DFT results

[DFT (r2SCAN)] Ti5Nb2 in C2/c: plasma frequency = 2.72 eV, rms Fermi velocity = 2.29 ×10⁵ m/s, resistivity times mean free path = 16.8 ×10⁻¹⁶ Ω m², lowest plasma frequency = 2.61 eV, highest plasma frequency = 2.80 eV, resistivity times mean free path along best axis = 15.7 ×10⁻¹⁶ Ω m²
[DFT (r2SCAN)] As2 Ni1 V1 in #62: interband ε2 (0.5 eV) = 50, interband ε2 (0.75 eV) = 41, interband ε2 (1 eV) = 33, interband ε2 (1.25 eV) = 26, interband ε2 (1.5 eV) = 22, interband ε2 (2 eV) = 21
[DFT (r2SCAN)] Pd1 Pt4 Ta1 in #12: bulk modulus = 259 GPa
[DFT (r2SCAN)] Fe3 Ir1 in #166: states at Fermi level with spin-orbit coupling = 0.41 per eV per atom, cohesive energy with spin-orbit coupling = 5.16 eV/atom
[r2SCAN+rVV10 shifted to the HSE06 gap] Ca3 I2 Sn1 in #71: refractive index at 589 nm (along a) = 2.67, refractive index at 589 nm (along b) = 3.39, refractive index at 589 nm (along c) = 3.68
[DFT (r2SCAN)] Cu3 Ge4 Pd1 Y2 in #115: mean Bader basin volume (Y) = 15.8 Å³, mean Bader basin volume (Pd) = 19.5 Å³, mean Bader basin volume (Cu) = 14.8 Å³, mean Bader basin volume (Ge) = 19.0 Å³
[DFT (r2SCAN)] As2 Mn2 Sr1 in #139: Curie Weiss temperature = -2670 K, fastest magnon speed = 45 km/s
[DFT (r2SCAN)] B4 Ni2 Sc1 in #71: electrons per atom (filled shells, Sc 3d) = 2.0, band centre from the Fermi level (filled shells, Sc 3d) = -3.66 eV, electrons per atom (filled shells, Ni 3d) = 8.7, band centre from the Fermi level (filled shells, Ni 3d) = -2.80 eV, electrons per atom (filled shells, B 2p) = 2.6, band centre from the Fermi level (filled shells, B 2p) = -4.84 eV
[r2SCAN+rVV10] Ir1 Te6 Ti2 in #12: volume = 27.1 Å³ per atom
[DFT (r2SCAN)] Au2 Pd3 Pt1 in #65: elastic constant (C11) = 225 GPa, elastic constant (C12) = 149 GPa, elastic constant (C13) = 180 GPa, elastic constant (C22) = 227 GPa, elastic constant (C23) = 177 GPa, elastic constant (C33) = 214 GPa
[DFT (r2SCAN)] Ir1 Pd2 Sc4 Sn1 in #166: interband ε2 (0.5 eV) = 54, interband ε2 (0.75 eV) = 63, interband ε2 (1 eV) = 38, interband ε2 (1.25 eV) = 23, interband ε2 (1.5 eV) = 15, interband ε2 (2 eV) = 11
[DFT (r2SCAN)] Cu1 Rh1 S4 Sn1 in #74: shear modulus = 48.3 GPa, Young's modulus = 124 GPa, Poisson ratio = 0.28, density = 5.25 g/cm³, hydrostatic bulk modulus = 95.9 GPa, universal anisotropy index = 0.15
[DFT (r2SCAN)] Ba2TbOsO6 in Fm-3m: distance to the next valence band of its spin = 0.33 eV
[r2SCAN+rVV10] Sb4 Sn1 Te7 in #164: mean Bader charge (Sn) = 0.68 e, mean Bader charge (Sb) = 0.60 e, mean Bader charge (Te) = -0.44 e
[DFT (r2SCAN)] Cs2 Ge2 O6 Zn1 in #20: electron density of states mass = 0.39 m_e, effective density of conduction states at 300 K = 6.1e+18 per cm³, distance to the next conduction band = 1.27 eV, hole mass = 9.3 m_e, hole density of states mass = 10 m_e, effective density of valence states at 300 K = 7.9e+20 per cm³
[r2SCAN+rVV10] Bi2 In2 Sc5 in #64: mean Bader basin volume (Sc) = 13.4 Å³, mean Bader basin volume (In) = 35.2 Å³, mean Bader basin volume (Bi) = 42.0 Å³
[DFT (r2SCAN)] Bi1 Sn3 Ta12 in #47: mean Bader basin volume (Ta) = 17.7 Å³, mean Bader basin volume (Sn) = 21.1 Å³, mean Bader basin volume (Bi) = 23.1 Å³
[r2SCAN+rVV10] RbNa2NpCl6 in R3: theoretical least direct gap = 1.94 eV, theoretical band gap with spin-orbit coupling = 1.89 eV
[DFT (r2SCAN)] MgSnP2O7 in P21/c: energy above hull = 36 meV/atom, cohesive energy = 5.26 eV/atom, density = 3.66 g/cm³, formation energy with spin-orbit coupling = -2.378 eV/atom
[DFT (r2SCAN)] Hf2 Rh3 Sn2 in #160: net spin moment (with spin-orbit coupling) = 0.96 μB per formula unit
[r2SCAN+rVV10] C₁₀H₂₀CuN₂O₄ in #1: volume = 7.7 Å³ per atom; vs experimental value: volume = 8.20 Å³/atom (295 K, diffraction)
[DFT (r2SCAN)] Co1 Ir2 Ti1 in #123: colour CIELAB (L*) = 81, colour CIELAB (a*) = -1, colour CIELAB (b*) = -5, colour CIELAB (C*) = 5
[DFT (r2SCAN)] Sr3WO6 in R-3: distance to the next valence band = 0.00 eV
[DFT (r2SCAN)] Ba5 La1 in #8: resistivity times mean free path along worst axis = 122 ×10⁻¹⁶ Ω m², spin polarisation of current = 2 %